Computed values

Formula  Space group  Case  lab value  Functional  Result
lanthanum praseodymium iron oxide La3PrFe4O12  Pm, monoclinic  -  -  r²SCAN+U  calculated density 6.63 g/cm³; formation energy with respect to competing phases 0 meV/atom
cadmium rhenium fluoride CdReF6  P4/m, tetragonal  -  -  r²SCAN  computed minimum direct energy gap 1.96 eV
lead manganese oxide PbMn19O20  P1, triclinic  -  -  r²SCAN+U  maximum local magnetic moment 4.04 μB; saturation magnetisation μ_0M_s 0.11 T; magnetic energy difference ΔE = E_other − E_FM (lowest-energy other order) -116 meV per magnetic atom
potassium silver sulfide KAg3S2  P-3m1, trigonal  -  -  HSE  computed minimum direct energy gap 3.06 eV; calculated density 3.97 g/cm³
thallium iron fluoride Tl2FeF5  Cmc2_1, orthorhombic  -  -  GGA-PBE  magnetic moment per atom 0.0 μ_B/atom
TiIn2 intermetallic  Pbam, orthorhombic  -  -  r²SCAN  formation energy per atom -0.2 eV atom⁻¹
Li2SiO3  Cmc21  -  -  GGA-PBE  rigidity modulus 51 GPa; Young's modulus of elasticity 125 GPa
K3Fe2Ge2S8  P-1, triclinic  -  -  r²SCAN  computed bandgap energy 0.0 eV
ScBeAl intermetallic  Cmcm, orthorhombic  -  -  GGA-PBE  volume 16 Å³ per atom
SrCd2TeO6  Pc, monoclinic  -  -  r²SCAN+rVV10  formation energy per atom -1.8 eV atom⁻¹
Li4BeP2  Pmm2  -  -  LAK  calculated density 1.78 g/cm³
scandium beryllium carbide Sc2Be3C3  P3m1, trigonal  -  -  r²SCAN  calculated density 3.31 g/cm³; atomisation energy per atom 5.76 eV atom⁻¹; Fermi-level density of states 0.069 per eV per atom
Li3SbS4  Pmn2_1, orthorhombic  -  -  r²SCAN  magnetic moment per atom 0.0 μ_B/atom
Mg2Mn3Si5N10  Cm  -  -  r²SCAN  calculated density 3.84 g/cm³; formation energy with respect to competing phases 56 meV/atom; atomisation energy per atom 5.33 eV atom⁻¹
CsCrH2F2  R3m, rhombohedral  -  -  r²SCAN+rVV10  volume 19 Å³ per atom
BaGaSiH  P3m1, trigonal  -  -  r²SCAN  formation energy per atom -0.5 eV atom⁻¹
zinc beryllium nitride ZnBe2N2  P-4m2, tetragonal  -  -  r²SCANh  computed minimum direct energy gap 4.21 eV; calculated density 4.43 g/cm³
Sr3CTe  Pm-3m, cubic  -  -  HSE  computed bandgap energy 0.0 eV
OsTeSe  Pmn2_1, orthorhombic  -  -  r²SCAN+rVV10  volume 21 Å³ per atom
Heusler Ru2TiAl  -  -  -  r²SCAN  magnetic moment per atom 0.0 μ_B/atom
phoenicochroite (Pb2CrO5)  -  -  volume 16.27 Å³/atom (293 K, diffraction)  r²SCAN  volume 16 Å³ per atom
CaBi3  Pm-3m  -  -  r²SCAN  volume 31 Å³ per atom
stannite Cu2ZnSiTe4  -  -  band gap 1.47 eV (stannite, 300 K, direct)  HSE  computed minimum direct energy gap 1.16 eV
sodium cobalt hydride Na5Co2H13  Amm2, orthorhombic  -  -  GGA-PBE  formation energy per atom -0.2 eV atom⁻¹
Si(BO3)Cl  P-1, triclinic  -  -  r²SCAN  volume 17 Å³ per atom
Cs2GeF6  Fm-3m  -  -  r²SCAN+rVV10  isochoric thermal pressure coefficient γ_V at 300 K from r²SCAN 2.61 MPa/K
barium magnesium platinum silicide BaMgPtSi2  P4/nmm, tetragonal  -  -  r²SCAN  volume 22 Å³ per atom
yttrium gold nitride Y5Au4N  Pmmn, orthorhombic  no spin  -  r²SCAN  volume 22 Å³ per atom
CsZnScS3  Cmcm  -  -  r²SCAN+rVV10  calculated density 3.82 g/cm³; formation energy with respect to competing phases -18 meV/atom; atomisation energy per atom 4.35 eV atom⁻¹
sodium silver chloride Na2AgCl3  I4/mmm, tetragonal  -  -  r²SCAN  bulk elastic modulus 34 GPa
strontium hafnium nitride Sr4HfN4  P-1, triclinic  -  -  GGA-PBE  volume 20 Å³ per atom
thallium niobium selenide TlNbSe2  P-6m2, hexagonal  -  -  r²SCAN+rVV10  volume 23 Å³ per atom